Relaxed structures from a DFT study of interstitial W in ZrO2 (P21/c)

They can include metastable forms and reference structures, such as a clean host or a free molecule. Learned potentials proposed many of the starting structures, and made any amorphous part.

A periodic cell (O48WZr24, charge -2), relaxed in r2SCAN with forces of up to 0.36 eV/Å left:
73
Lattice="6.0144 -5.2253 -5.2696 6.0144 5.2253 -5.2696 3.4302 0 10.5104" pbc="T T T"
O 8.492 0.88 -7.082
Zr 10.221 -0.211 -6.753
Zr 7.33 2.407 -6.357
Zr 7.345 -2.854 -6.325
O 9.066 -1.735 -6.057
O 10.946 1.255 -5.363
O 6.259 -1.248 -5.228
O 11.441 -1.25 -5.146
O 6.101 3.869 -5.144
O 8.168 1.718 -4.542
O 7.988 -3.286 -4.306
Zr 9.869 -2.362 -4.115
Zr 6.999 0.232 -3.832
Zr 6.712 -5.064 -3.716
Zr 12.077 0.225 -3.728
O 8.743 -0.763 -3.49
O 5.445 1.351 -2.815
O 5.197 -3.834 -2.691
O 5.996 -1.412 -2.671
O 10.534 1.363 -2.729
O 11.015 -1.287 -2.501
O 5.712 3.864 -2.466
O 7.623 -4.412 -1.873
O 7.675 0.857 -1.837
O 12.857 0.886 -1.831
Zr 4.479 -0.236 -1.729
O 2.678 0.904 -1.735
Zr 9.413 -0.21 -1.542
Zr 14.561 -0.23 -1.536
Zr 6.511 -2.849 -1.15
Zr 6.538 2.42 -1.107
O 8.315 -1.821 -0.9
O 3.101 -1.684 -0.828
O 8.239 3.48 -0.842
O 4.822 1.307 -0.14
O 10.045 1.258 -0.125
O 5.654 -1.308 -0.037
O 10.559 -1.265 0.112
W 2.978 0.15 0.329
O 7.27 -3.518 0.789
O 7.202 1.749 0.783
O 12.375 1.737 0.798
Zr 3.928 -2.358 1.024
Zr 8.982 -2.418 1.078
Zr 8.95 2.84 1.053
Zr 5.94 0.188 1.495
Zr 11.191 0.227 1.512
O 2.345 -1.163 1.834
O 7.783 -0.89 1.755
O 12.915 -0.865 1.803
O 7.803 4.342 1.822
O 9.68 -3.918 2.54
O 9.621 1.362 2.482
O 4.591 1.501 2.649
O 5.018 -1.369 2.721
O 10.121 -1.374 2.702
O 10.153 3.891 2.736
O 6.822 0.863 3.442
Zr 3.372 -0.154 3.482
Zr 8.518 -0.227 3.663
Zr 5.613 -2.833 4.157
Zr 5.626 2.398 4.199
O 7.354 -1.751 4.401
O 7.317 3.493 4.438
O 9.077 -3.943 5.143
O 9.207 1.258 5.096
O 4.041 1.228 5.177
O 4.566 -1.299 5.373
O 6.368 1.701 6.104
Zr 8.137 -2.411 6.302
Zr 8.059 2.811 6.37
Zr 5.167 0.165 6.758
O 6.955 -0.881 7.013

A periodic cell (O48WZr24, charge -1, atomic moments summing to 0.9 μB), relaxed in r2SCAN with forces of up to 0.37 eV/Å left:
73
Lattice="6.0144 -5.2253 -5.2696 6.0144 5.2253 -5.2696 3.4302 0 10.5104" pbc="T T T"
O 8.496 0.884 -7.064
Zr 10.232 -0.205 -6.758
Zr 7.335 2.415 -6.351
Zr 7.338 -2.858 -6.313
O 9.064 -1.734 -6.056
O 10.943 1.268 -5.362
O 6.258 -1.249 -5.231
O 11.445 -1.235 -5.158
O 6.095 3.874 -5.133
O 8.148 1.795 -4.494
O 8.011 -3.293 -4.262
Zr 9.872 -2.328 -4.139
Zr 7.008 0.242 -3.841
Zr 6.726 -5.07 -3.699
Zr 12.087 0.235 -3.738
O 8.763 -0.731 -3.509
O 5.444 1.343 -2.832
O 5.215 -3.846 -2.691
O 6.018 -1.424 -2.678
O 10.544 1.373 -2.735
O 11.012 -1.334 -2.522
O 5.728 3.849 -2.476
O 7.629 -4.454 -1.805
Zr 4.507 -0.249 -1.757
O 7.668 0.846 -1.828
O 2.705 0.918 -1.797
O 12.848 0.874 -1.824
Zr 9.415 -0.208 -1.543
Zr 14.562 -0.235 -1.53
Zr 6.529 -2.86 -1.151
Zr 6.502 2.393 -1.115
O 8.324 -1.819 -0.899
O 3.096 -1.655 -0.831
O 8.233 3.45 -0.833
O 4.847 1.312 -0.165
O 10.043 1.26 -0.125
O 5.657 -1.327 -0.027
O 10.567 -1.271 0.105
W 2.953 0.214 0.215
O 7.282 -3.516 0.799
O 7.188 1.75 0.802
O 12.366 1.744 0.796
Zr 3.936 -2.334 1.029
Zr 8.986 -2.4 1.087
Zr 8.939 2.805 1.094
Zr 5.962 0.177 1.479
Zr 11.196 0.218 1.514
O 2.469 -0.989 1.845
O 7.781 -0.89 1.76
O 12.92 -0.863 1.803
O 7.814 4.346 1.812
O 9.684 -3.918 2.54
O 9.615 1.347 2.488
O 4.45 1.375 2.555
O 10.114 -1.37 2.706
O 4.954 -1.326 2.74
O 10.154 3.882 2.742
O 6.787 0.859 3.412
Zr 3.368 -0.225 3.74
Zr 8.522 -0.226 3.672
Zr 5.608 2.371 4.142
Zr 5.624 -2.843 4.153
O 7.343 -1.743 4.399
O 7.306 3.469 4.417
O 9.075 -3.939 5.147
O 9.212 1.255 5.09
O 4.038 1.222 5.166
O 4.521 -1.283 5.382
O 6.353 1.698 6.062
Zr 8.145 -2.424 6.298
Zr 8.043 2.808 6.354
Zr 5.191 0.176 6.787
O 6.962 -0.891 7.005

A periodic cell (O48WZr24, charge +4), relaxed in r2SCAN with forces of up to 0.62 eV/Å left:
73
Lattice="6.0144 -5.2253 -5.2696 6.0144 5.2253 -5.2696 3.4302 0 10.5104" pbc="T T T"
Zr 10.49 -0.242 -7.135
O 8.604 0.775 -6.794
Zr 7.318 -2.827 -6.362
Zr 7.311 2.453 -6.405
O 9.022 -1.569 -5.956
O 10.859 1.349 -5.496
O 11.231 -1.108 -5.158
O 6.277 3.945 -5.211
O 6.256 -1.255 -5.124
W 9.34 0.177 -4.974
O 8.158 -3.544 -4.498
O 8.106 1.629 -4.485
Zr 9.897 -2.59 -4.118
Zr 12.202 0.187 -3.738
Zr 6.657 0.185 -3.628
O 8.567 -0.963 -3.532
O 10.237 1.026 -3.193
O 5.446 -3.882 -2.825
O 5.248 1.334 -2.714
O 5.959 3.761 -2.631
O 10.924 -1.444 -2.534
O 5.789 -1.347 -2.489
O 7.652 0.845 -1.863
O 7.691 -4.369 -1.843
O 12.701 0.849 -1.83
O 2.515 0.938 -1.817
Zr 9.428 -0.255 -1.536
Zr 4.184 -0.199 -1.496
Zr 14.554 -0.215 -1.54
Zr 6.558 -2.829 -1.139
Zr 6.548 2.345 -1.121
O 8.234 -1.739 -0.859
O 3.017 -1.707 -0.758
O 8.202 3.494 -0.784
O 10.092 1.252 -0.207
O 4.939 1.309 -0.106
O 10.547 -1.282 0.091
O 5.406 -1.234 0.116
O 7.221 -3.486 0.772
O 7.275 1.716 0.8
O 12.38 1.742 0.925
Zr 8.998 -2.431 1.088
Zr 3.888 -2.253 1.113
Zr 9.01 2.809 1.09
Zr 11.183 0.139 1.466
Zr 0.975 0.194 1.456
Zr 6.157 0.19 1.531
O 12.946 -0.898 1.707
O 2.664 -0.886 1.839
O 7.835 -0.919 1.829
O 7.81 4.312 1.822
O 9.604 -3.885 2.506
O 4.537 1.212 2.533
O 9.737 1.321 2.505
O 10.169 -1.349 2.727
O 10.11 3.889 2.719
O 4.976 -1.497 2.766
O 6.871 0.849 3.432
Zr 8.583 -0.226 3.722
Zr 3.396 -0.242 3.767
Zr 5.646 2.344 4.141
Zr 5.707 -2.779 4.27
O 7.365 3.467 4.396
O 7.396 -1.745 4.485
O 9.209 -3.951 5.112
O 4.044 1.255 5.145
O 9.211 1.276 5.152
O 4.546 -1.279 5.388
O 6.381 1.718 6.044
Zr 8.107 2.781 6.266
Zr 8.104 -2.395 6.378
Zr 5.194 0.228 6.788
O 6.925 -0.868 7.103

A periodic cell (O48WZr24, charge +6), relaxed in r2SCAN with forces of up to 0.39 eV/Å left:
73
Lattice="6.0144 -5.2253 -5.2696 6.0144 5.2253 -5.2696 3.4302 0 10.5104" pbc="T T T"
O 8.453 0.839 -7.008
Zr 10.118 -0.282 -6.704
O 9.023 -1.884 -6.073
O 10.949 1.178 -5.321
O 6.806 4.376 -5.284
O 11.371 -1.403 -5.184
O 6.252 -1.179 -5.231
O 8.178 1.881 -4.479
O 7.988 -3.632 -4.449
Zr 9.883 -2.378 -4.106
Zr 10.025 2.653 -4.137
Zr 7.082 0.28 -3.848
Zr 12.113 0.143 -3.74
O 8.747 -0.841 -3.544
Zr 6.469 -4.921 -3.444
O 6.059 -1.445 -2.687
O 5.415 1.35 -2.747
O 10.532 1.298 -2.719
O 5.127 -3.782 -2.596
O 11.023 -1.357 -2.533
O 5.772 3.874 -2.534
O 7.637 -4.423 -1.869
O 7.655 0.8 -1.854
Zr 4.717 -0.307 -1.839
O 12.828 0.853 -1.835
O 2.409 0.771 -1.694
Zr 14.548 -0.148 -1.602
Zr 9.428 -0.227 -1.518
Zr 6.643 2.458 -1.159
Zr 6.57 -2.857 -1.03
O 8.303 -1.809 -0.862
O 8.286 3.465 -0.944
O 3.197 -1.594 -0.832
O 10.026 1.261 -0.126
O 5.532 -1.359 0.045
W 2.586 0 -0.005
O 4.377 0.845 0.003
O 10.604 -1.263 0.085
O 7.073 1.744 0.722
O 7.288 -3.531 0.818
O 12.327 1.807 0.821
Zr 8.993 -2.388 1.072
Zr 8.962 2.785 1.075
Zr 11.203 0.225 1.478
Zr 6.084 0.145 1.562
O 2.76 -0.774 1.683
O 7.802 -0.855 1.794
O 12.977 -0.8 1.812
O 7.818 4.321 1.787
O 9.671 -3.871 2.511
O 4.476 1.361 2.543
O 9.607 1.355 2.492
O 4.944 -1.356 2.717
O 10.098 -1.3 2.678
O 10.14 3.862 2.685
O 6.798 0.901 3.443
Zr 8.518 -0.145 3.7
Zr 3.466 -0.154 3.754
Zr 10.606 -2.655 4.096
Zr 10.747 2.377 4.066
Zr 5.623 -2.839 4.156
Zr 5.655 2.439 4.155
O 7.328 -1.696 4.41
O 7.542 3.478 4.507
O 4.098 1.268 5.145
O 9.26 1.401 5.143
O 9.084 -3.868 5.182
O 4.503 -1.27 5.353
O 6.331 1.759 6.174
Zr 8.046 -2.37 6.258
Zr 7.975 2.766 6.388
Zr 5.135 0.153 6.745
O 6.979 -0.805 7.098

A periodic cell (O96WZr48, charge +6), relaxed in r2SCAN with forces of up to 0.12 eV/Å left:
145
Lattice="-4.2916 10.4506 -5.2504 -4.2916 -10.4506 -5.2504 -6.8758 0 10.5295" pbc="T T T"
Zr -8.121 0.324 -8.665
O -8.807 -1.334 -7.776
O -6.913 -4.289 -7.095
O -6.997 0.908 -7.083
Zr -10.494 -0.21 -6.653
Zr -8.092 -2.803 -6.321
Zr -8.132 2.512 -6.277
O -6.375 -1.69 -6.126
O -6.367 3.514 -6.062
O -4.536 -3.94 -5.355
O -4.545 1.291 -5.36
O -4.669 -9.085 -5.294
O -9.668 1.268 -5.306
O -4.489 6.605 -5.348
O -9.221 -1.268 -5.176
O -7.359 -3.448 -4.428
O -7.332 1.811 -4.417
Zr -5.735 -7.548 -4.158
Zr -10.757 -2.513 -4.205
Zr -5.593 -2.405 -4.158
Zr -5.579 2.884 -4.138
Zr -5.761 7.995 -4.081
Zr -8.395 0.211 -3.829
Zr -8.552 -5.018 -3.727
Zr -3.415 -4.985 -3.696
Zr -3.401 0.236 -3.725
Zr -8.57 5.412 -3.686
Zr -3.361 5.493 -3.74
O -6.689 -0.807 -3.512
O -6.795 4.392 -3.455
O -6.803 -6.014 -3.444
O -11.892 -0.907 -3.4
O -10.119 -3.92 -2.721
O -4.954 -3.852 -2.711
O -10.082 1.334 -2.705
O -4.966 1.376 -2.723
O -4.961 6.582 -2.721
O -5.187 -8.976 -2.594
O -9.411 -1.474 -2.638
O -4.479 -6.53 -2.51
O -4.427 -1.335 -2.5
O -9.637 3.869 -2.511
O -4.453 3.924 -2.525
O -7.795 -4.437 -1.786
O -2.614 -4.312 -1.785
Zr -10.769 -0.324 -1.817
O -7.84 0.776 -1.81
O -2.645 0.895 -1.8
O -7.803 6.059 -1.776
O -13.044 0.763 -1.679
Zr -6.046 -5.433 -1.504
Zr -6.032 -0.222 -1.515
Zr -6.027 5.039 -1.545
Zr -8.836 2.457 -1.151
Zr -8.863 -2.902 -1.074
Zr -3.805 -2.799 -1.102
Zr -3.866 2.419 -1.097
Zr -9.018 7.567 -1.093
O -7.18 3.428 -0.875
O -7.24 -7.002 -0.803
O -7.153 -1.805 -0.837
O -12.275 -1.603 -0.799
O -12.454 3.376 -0.751
O -2.131 3.532 -0.828
O -7.266 8.64 -0.814
O -1.892 -1.731 -0.737
O -10.528 -3.987 -0.078
O -5.349 -3.955 -0.103
O -5.447 1.261 -0.101
O -10.56 6.426 -0.073
O -5.377 6.488 -0.11
O -14.665 -0.832 0.015
W -12.882 0 0.023
O -11.101 0.832 0.033
O -10.062 -6.51 0.123
O -4.928 -6.487 0.128
O -9.928 -1.365 0.062
O -4.859 -1.26 0.119
O -10.109 3.845 0.116
O -4.957 3.956 0.122
O -8.176 -3.53 0.847
O -13.311 -3.377 0.798
O -13.491 1.603 0.846
O -8.414 1.732 0.755
O -8.23 6.936 0.83
O -8.223 -8.76 0.894
O -3.125 -3.428 0.893
O -3.152 1.805 0.855
Zr -6.506 -7.647 1.09
Zr -11.469 -2.577 1.142
Zr -6.439 -2.419 1.116
Zr -6.5 2.799 1.121
Zr -11.625 2.888 1.197
Zr -9.349 -5.057 1.548
Zr -4.274 0.222 1.534
Zr -9.397 5.417 1.528
Zr -9.374 0.13 1.59
O -12.723 -0.763 1.726
O -7.66 -0.893 1.818
O -2.467 -0.776 1.829
O -7.692 4.312 1.803
O -7.684 -6.161 1.863
O -12.858 4.306 1.857
O -5.853 -3.923 2.543
O -5.879 1.336 2.519
O -10.973 6.549 2.547
O -10.929 -3.911 2.557
O -11.004 1.366 2.552
O -10.544 -6.539 2.74
O -10.536 -1.367 2.745
O -5.34 -1.376 2.742
O -5.352 3.852 2.73
O -10.47 9.085 2.746
O -10.5 3.901 2.75
O -8.615 6.144 3.44
O -8.66 -4.417 3.501
O -8.672 0.831 3.462
O -3.617 0.809 3.53
Zr -12.124 -5.393 3.749
Zr -6.905 -0.236 3.743
Zr -6.891 4.986 3.715
Zr -6.945 -5.493 3.759
Zr -12.033 -0.173 3.81
Zr -12.076 5.034 3.77
Zr -9.849 7.562 4.101
Zr -10.004 -7.873 4.155
Zr -9.802 -2.846 4.202
Zr -9.821 2.401 4.163
Zr -4.713 2.406 4.177
O -8.094 3.478 4.428
O -8.082 -1.771 4.458
O -6.27 1.245 5.175
O -10.945 -6.463 5.376
O -5.761 -1.291 5.379
O -10.913 -1.245 5.373
O -10.914 4.025 5.371
O -9.088 -3.478 6.121
O -9.101 1.771 6.091
Zr -7.38 2.846 6.346
Zr -7.361 -2.4 6.385
Zr -5.149 0.174 6.738
O -8.522 4.418 7.047
O -8.51 -0.831 7.086
O -6.646 1.367 7.802
Zr -7.807 -0.13 8.959

A periodic cell (O48WZr24, charge +5, atomic moments summing to 0.9 μB), relaxed in r2SCAN with forces of up to 0.33 eV/Å left:
73
Lattice="6.0144 -5.2253 -5.2696 6.0144 5.2253 -5.2696 3.4302 0 10.5104" pbc="T T T"
O 8.462 0.832 -7.02
Zr 10.145 -0.27 -6.731
O 9.033 -1.854 -6.095
O 10.951 1.187 -5.333
O 6.74 4.277 -5.278
O 11.377 -1.382 -5.187
O 6.249 -1.188 -5.218
O 8.168 1.853 -4.457
O 8.022 -3.552 -4.418
Zr 10.007 2.654 -4.154
Zr 9.871 -2.386 -4.118
Zr 7.055 0.269 -3.821
Zr 12.115 0.145 -3.741
Zr 6.521 -4.918 -3.506
O 8.739 -0.834 -3.532
O 6.031 -1.433 -2.659
O 5.402 1.343 -2.735
O 10.536 1.297 -2.727
O 5.154 -3.794 -2.623
O 11.024 -1.357 -2.53
O 5.784 3.881 -2.547
O 7.638 -4.435 -1.857
Zr 4.664 -0.308 -1.775
O 7.653 0.804 -1.832
O 12.839 0.85 -1.831
O 2.39 0.781 -1.688
Zr 14.569 -0.164 -1.597
Zr 9.424 -0.228 -1.524
Zr 6.613 2.454 -1.15
Zr 6.564 -2.866 -1.051
O 8.296 -1.81 -0.862
O 3.164 -1.674 -0.864
O 8.276 3.455 -0.943
O 10.037 1.262 -0.131
O 5.513 -1.348 0.045
W 2.586 0 -0.006
O 4.444 0.946 -0.003
O 10.594 -1.264 0.09
O 7.088 1.752 0.738
O 7.278 -3.522 0.817
O 12.335 1.808 0.821
Zr 8.983 -2.385 1.078
Zr 8.966 2.787 1.069
Zr 11.207 0.226 1.483
Zr 6.062 0.162 1.556
O 2.78 -0.783 1.677
O 7.791 -0.852 1.79
O 12.979 -0.805 1.791
O 7.821 4.326 1.783
O 9.665 -3.864 2.512
O 9.606 1.355 2.49
O 4.476 1.36 2.559
O 4.951 -1.363 2.717
O 10.094 -1.298 2.686
O 10.14 3.863 2.67
O 6.795 0.897 3.446
Zr 8.515 -0.147 3.7
Zr 3.46 -0.163 3.752
Zr 10.624 -2.655 4.112
Zr 10.759 2.385 4.077
Zr 5.633 -2.842 4.15
Zr 5.65 2.436 4.16
O 7.338 -1.705 4.411
O 7.527 3.47 4.491
O 9.254 1.38 5.146
O 9.103 -3.879 5.183
O 4.092 1.264 5.152
O 4.509 -1.266 5.347
O 6.34 1.768 6.173
Zr 8.052 -2.362 6.279
Zr 8.004 2.77 6.379
Zr 5.141 0.161 6.747
O 6.978 -0.792 7.086

A periodic cell (O96WZr48, charge -2), relaxed in r2SCAN:
145
Lattice="-4.2916 10.4506 -5.2504 -4.2916 -10.4506 -5.2504 -6.8758 0 10.5295" pbc="T T T"
Zr -7.911 0.166 -8.955
O -8.902 -1.371 -7.739
O -6.914 -4.341 -7.079
O -7.013 0.857 -7.084
Zr -10.401 -0.201 -6.754
Zr -8.076 -2.8 -6.372
Zr -8.13 2.41 -6.373
O -6.382 -1.716 -6.074
O -6.37 3.483 -6.099
O -4.544 -3.948 -5.366
O -9.693 1.272 -5.356
O -4.552 6.495 -5.358
O -4.672 -9.153 -5.349
O -4.544 1.28 -5.347
O -9.209 -1.251 -5.181
O -4.245 9.106 -5.14
O -7.357 1.772 -4.454
O -7.372 -3.463 -4.436
Zr -5.645 -7.606 -4.151
Zr -10.745 -2.433 -4.198
Zr -5.618 -2.356 -4.2
Zr -5.611 2.828 -4.166
Zr -5.714 8.028 -4.134
Zr -8.492 0.221 -3.787
Zr -3.421 0.218 -3.758
Zr -8.546 -5.011 -3.737
Zr -3.4 -4.982 -3.725
Zr -8.572 5.432 -3.714
Zr -3.368 5.467 -3.738
O -6.818 -6.081 -3.454
O -11.93 -0.9 -3.468
O -6.774 -0.827 -3.475
O -6.818 4.362 -3.456
O -10.131 -3.909 -2.75
O -10.05 1.358 -2.773
O -4.962 6.554 -2.75
O -5.117 -9.031 -2.681
O -4.992 -3.865 -2.748
O -4.981 1.352 -2.735
O -9.492 -1.437 -2.639
O -4.474 -6.538 -2.519
O -4.488 -1.333 -2.533
O -9.643 3.882 -2.492
O -4.49 3.879 -2.512
O -7.794 -4.405 -1.816
O -2.673 -4.344 -1.792
O -7.808 0.843 -1.803
O -2.668 0.871 -1.806
O -7.796 6.1 -1.807
Zr -10.987 -0.248 -1.687
O -12.807 0.889 -1.7
Zr -6.063 -5.444 -1.525
Zr -6.067 -0.22 -1.525
Zr -6.057 5.009 -1.542
Zr -8.952 -2.856 -1.122
Zr -3.877 -2.825 -1.113
Zr -8.973 2.394 -1.075
Zr -3.836 2.396 -1.099
Zr -8.998 7.621 -1.097
O -7.173 -1.809 -0.864
O -7.248 -6.981 -0.808
O -12.374 -1.683 -0.778
O -2.177 -1.743 -0.84
O -7.253 3.477 -0.829
O -2.119 3.506 -0.825
O -7.258 8.692 -0.835
O -10.521 -3.984 -0.103
O -5.427 -3.98 -0.106
O -10.653 1.307 -0.102
O -5.432 1.271 -0.112
O -10.563 6.512 -0.081
O -5.387 6.498 -0.137
O -9.82 -1.312 -0.005
O -4.921 -6.502 0.118
O -4.928 -1.257 0.124
O -10.049 3.995 0.137
O -4.95 3.961 0.118
O -10.045 -6.505 0.154
W -12.489 0.155 0.375
O -8.202 -3.523 0.821
O -3.131 -3.493 0.818
O -8.275 1.748 0.815
O -3.126 1.777 0.837
O -8.209 6.96 0.803
O -8.215 -8.722 0.861
O -13.481 1.941 1.002
Zr -6.492 -7.615 1.108
Zr -11.551 -2.38 1.057
Zr -6.52 -2.38 1.115
Zr -6.538 2.824 1.112
Zr -11.624 2.898 1.187
Zr -9.547 0.19 1.53
Zr -4.289 0.232 1.527
Zr -9.397 -5.011 1.56
Zr -9.414 5.481 1.558
O -7.67 -6.11 1.842
O -7.705 -0.884 1.812
O -2.559 -0.835 1.794
O -7.693 4.355 1.828
O -12.796 4.464 1.832
O -13.133 -1.158 1.87
O -5.838 -3.878 2.532
O -5.865 1.356 2.524
O -10.949 -3.902 2.555
O -10.982 6.627 2.559
O -10.463 -1.374 2.745
O -10.872 1.532 2.676
O -10.493 -6.597 2.779
O -5.362 -1.341 2.75
O -5.359 3.875 2.755
O -10.479 3.982 2.795
O -10.473 9.141 2.782
O -8.622 6.164 3.437
O -8.64 -4.354 3.48
Zr -12.109 -0.138 3.515
O -8.648 0.872 3.482
O -3.569 0.853 3.479
Zr -12.061 -5.443 3.746
Zr -6.965 -0.209 3.723
Zr -6.921 5.019 3.742
Zr -6.928 -5.448 3.765
Zr -12.086 5.041 3.765
Zr -9.84 -8.08 4.243
Zr -9.854 -2.819 4.176
Zr -9.811 2.429 4.225
Zr -4.71 2.399 4.173
Zr -9.851 7.651 4.207
O -8.107 -6.959 4.486
O -8.088 -1.756 4.452
O -8.064 3.498 4.476
O -6.255 1.262 5.182
O -10.946 -6.47 5.385
O -10.9 -1.264 5.362
O -5.766 -1.256 5.4
O -10.924 3.973 5.402
O -9.039 6.909 6.023
O -9.098 -3.449 6.111
O -9.063 1.743 6.125
Zr -7.36 -2.371 6.382
Zr -7.321 2.82 6.407
Zr -5.102 0.196 6.813
O -8.526 -0.847 7.081
O -8.521 4.341 7.088
O -6.643 1.32 7.829
Zr -7.814 -0.222 9.021

A periodic cell (O96WZr48, charge -1, atomic moments summing to 0.9 μB), relaxed in r2SCAN with forces of up to 0.25 eV/Å left:
145
Lattice="-4.2916 10.4506 -5.2504 -4.2916 -10.4506 -5.2504 -6.8758 0 10.5295" pbc="T T T"
Zr -7.886 0.171 -8.941
O -8.86 -1.379 -7.742
O -6.907 -4.343 -7.076
O -6.993 0.825 -7.019
Zr -10.382 -0.204 -6.756
Zr -8.099 -2.832 -6.371
Zr -8.108 2.407 -6.367
O -6.373 -1.75 -6.073
O -6.349 3.481 -6.1
O -4.529 -3.944 -5.368
O -9.673 1.268 -5.36
O -4.534 1.268 -5.358
O -4.53 6.491 -5.358
O -4.667 -9.142 -5.337
O -9.191 -1.26 -5.186
O -4.218 9.109 -5.123
O -7.369 -3.47 -4.427
O -7.335 1.781 -4.441
O -7.404 6.957 -4.43
Zr -10.731 -2.438 -4.2
Zr -5.616 -2.4 -4.159
Zr -5.598 2.849 -4.155
Zr -5.631 -7.606 -4.149
Zr -5.695 8.03 -4.131
Zr -8.467 0.22 -3.799
Zr -8.537 -5.026 -3.726
Zr -3.38 -4.988 -3.729
Zr -3.388 0.223 -3.722
Zr -8.563 5.432 -3.717
Zr -3.351 5.474 -3.744
O -11.909 -0.899 -3.49
O -6.74 -0.825 -3.493
O -6.805 4.363 -3.456
O -6.804 -6.082 -3.45
O -10.02 1.358 -2.791
O -5.084 -9.038 -2.68
O -10.126 -3.917 -2.746
O -4.973 -3.878 -2.742
O -4.957 1.357 -2.737
O -4.955 6.551 -2.746
O -9.462 -1.449 -2.648
O -4.455 -6.544 -2.521
O -4.47 -1.343 -2.522
O -9.635 3.881 -2.499
O -4.472 3.888 -2.514
O -7.782 -4.415 -1.811
O -2.653 -4.353 -1.791
O -7.792 0.832 -1.805
O -12.761 0.914 -1.765
O -2.642 0.876 -1.801
O -7.79 6.093 -1.805
Zr -10.95 -0.247 -1.727
Zr -6.046 -5.454 -1.522
Zr -6.05 -0.223 -1.522
Zr -6.051 5.004 -1.541
Zr -8.938 -2.868 -1.123
Zr -3.849 -2.828 -1.104
Zr -8.951 2.395 -1.091
Zr -3.82 2.403 -1.094
Zr -8.985 7.621 -1.101
O -7.157 -1.814 -0.87
O -7.237 -6.985 -0.812
O -12.367 -1.657 -0.797
O -2.147 -1.746 -0.836
O -7.232 3.471 -0.83
O -2.102 3.513 -0.828
O -7.238 8.681 -0.843
O -10.526 -3.979 -0.1
O -5.409 -3.982 -0.105
O -10.609 1.316 -0.13
O -5.416 1.268 -0.113
O -10.558 6.52 -0.087
O -5.38 6.489 -0.133
O -9.807 -1.325 0
O -10.053 -6.506 0.143
O -4.908 -6.506 0.116
O -4.911 -1.262 0.127
O -10.032 4.01 0.124
O -4.933 3.958 0.117
W -12.507 0.219 0.245
O -8.207 -8.725 0.841
O -13.337 -3.46 0.815
O -8.192 -3.526 0.821
O -8.26 1.753 0.818
O -3.112 1.779 0.838
O -8.203 6.962 0.807
O -13.451 1.935 1.035
Zr -6.486 -7.616 1.101
Zr -6.503 -2.389 1.105
Zr -11.535 -2.347 1.054
Zr -6.518 2.824 1.111
Zr -11.605 2.923 1.159
Zr -9.499 0.187 1.5
Zr -4.269 0.23 1.525
Zr -9.397 -5.012 1.553
Zr -9.395 5.484 1.551
O -7.667 -6.11 1.838
O -7.694 -0.887 1.807
O -2.534 -0.835 1.796
O -7.679 4.358 1.825
O -12.767 4.477 1.819
O -12.996 -0.974 1.879
O -10.938 -3.872 2.544
O -5.828 -3.879 2.528
O -5.855 1.349 2.521
O -10.995 1.402 2.58
O -10.967 6.614 2.554
O -10.489 -6.593 2.771
O -10.509 -1.325 2.753
O -5.359 -1.341 2.751
O -10.47 3.922 2.775
O -5.351 3.869 2.752
O -10.457 9.135 2.777
O -8.667 0.872 3.446
O -8.636 -4.349 3.477
O -3.551 0.848 3.475
O -8.627 6.149 3.459
Zr -12.05 -5.441 3.742
Zr -6.946 -0.21 3.719
Zr -6.92 5.009 3.746
Zr -6.916 -5.444 3.754
Zr -12.101 -0.204 3.757
Zr -12.068 5.038 3.763
Zr -9.835 -2.822 4.165
Zr -9.82 2.398 4.176
Zr -4.697 2.393 4.167
Zr -9.84 7.657 4.205
Zr -9.841 -8.08 4.25
O -8.102 -6.953 4.488
O -8.098 -1.734 4.453
O -8.081 3.478 4.459
O -6.255 1.261 5.173
O -10.929 -6.469 5.383
O -10.929 -1.255 5.376
O -5.763 -1.256 5.391
O -10.907 3.967 5.394
O -9.098 -3.434 6.104
O -9.071 1.743 6.102
Zr -7.346 -2.375 6.38
Zr -7.325 2.818 6.394
Zr -5.09 0.201 6.801
O -8.512 -0.848 7.091
O -8.505 4.361 7.069
O -6.632 1.321 7.826
Zr -7.781 -0.219 9.032

A periodic cell (O48WZr24, charge +6), relaxed in r2SCAN with forces of up to 0.32 eV/Å left:
73
Lattice="6.0144 -5.2253 -5.2696 6.0144 5.2253 -5.2696 3.4302 0 10.5104" pbc="T T T"
O 8.515 0.842 -7.088
Zr 10.332 -0.197 -6.757
Zr 7.514 -2.81 -6.297
Zr 7.557 2.415 -6.278
O 9.18 -1.708 -6.009
O 10.932 1.243 -5.333
O 11.511 -1.294 -5.124
O 6.329 -1.144 -5.062
O 6.242 4.04 -5.097
O 8.228 -3.505 -4.42
O 8.02 1.739 -4.388
Zr 4.739 -2.388 -4.055
Zr 9.928 -2.423 -4.123
Zr 4.787 2.832 -4.094
Zr 9.874 2.798 -4.084
Zr 12.061 0.175 -3.724
Zr 7.054 0.131 -3.558
O 8.734 -0.911 -3.346
O 5.422 1.331 -2.772
O 5.378 -3.891 -2.69
O 10.577 1.3 -2.74
O 11.03 -1.394 -2.461
O 5.863 3.872 -2.476
O 5.88 -1.351 -2.44
O 7.725 -4.336 -1.797
O 12.939 0.804 -1.83
O 2.615 0.895 -1.788
O 7.728 0.873 -1.634
Zr 9.435 -0.257 -1.477
Zr 4.335 -0.221 -1.472
Zr 14.724 -0.006 -1.434
Zr 6.476 2.439 -1.115
Zr 6.523 -2.863 -1.047
O 8.252 3.507 -0.824
O 8.257 -1.766 -0.72
O 3.138 -1.706 -0.716
O 10.246 1.252 -0.2
O 5.071 1.26 -0.062
O 5.433 -1.309 0.162
O 10.545 -1.28 0.18
Zr 9.348 2.814 0.634
O 12.456 1.741 0.804
O 7.274 -3.586 0.872
Zr 8.931 -2.433 1.18
O 7.341 1.833 1.182
Zr 6.055 0.096 1.53
Zr 11.358 0.177 1.521
Zr 0.97 0.25 1.581
O 13.013 -0.899 1.777
O 2.675 -0.895 1.857
O 7.768 -0.931 1.949
O 7.787 4.045 1.986
O 9.496 1.284 2.336
O 9.717 -3.953 2.57
O 4.555 1.3 2.591
O 5.038 -1.361 2.746
O 10.182 -1.385 2.779
O 9.892 3.632 2.837
W 8.032 2.408 2.95
O 6.892 1.018 3.482
Zr 3.425 -0.159 3.676
Zr 8.703 -0.392 3.797
Zr 5.837 -2.861 4.079
Zr 5.36 2.419 4.325
O 7.356 3.459 4.373
O 7.455 -1.736 4.515
O 9.017 1.565 4.707
O 9.314 -3.837 5.212
O 3.997 1.25 5.241
O 4.729 -1.177 5.309
O 6.43 1.751 6.047
Zr 5.347 0.285 6.824
O 6.932 -0.928 7.18
